DFT results

Compound & Symmetry & Case & Theory & Result & experiment \\
\hline
ZrTaTi$_6$Si$_8$ & #25 & - & r2SCAN meta-GGA & a 3.638 Å; b-axis lattice constant 7.624 Å; c 8.687 Å; crystal density 5.404 g/cc; mean distance to the closest neighbouring atom 2.624 Å; shortest Ti–X distance (X in the first shell) 2.574 Å & - \\
CaMgSi & #62 & -0.75% (001) biaxial strain & DFT (PBEsol) & a 7.335 Å; b-axis lattice constant 4.373 Å; c 8.266 Å; crystal density 2.316 g/cc; mean distance to the closest neighbouring atom 2.833 Å; shortest Ca–X distance (X in the first shell) 3.064 Å & CaMgSi (Pnma): a = 7.476, b = 4.426, c = 8.301 Å (powder XRD, on the paper's own axes) \\
NaMgFeF$_6$ & #163 & - & PBE+U & a 5.300 Å; c 8.963 Å & - \\
SnGe & R-3m & - & DFT (PBE) & a 4.392 Å; c 21.83 Å; crystal density 5.229 g/cc; mean distance to the closest neighbouring atom 2.662 Å; shortest interatomic distance involving Sn 2.690 Å & - \\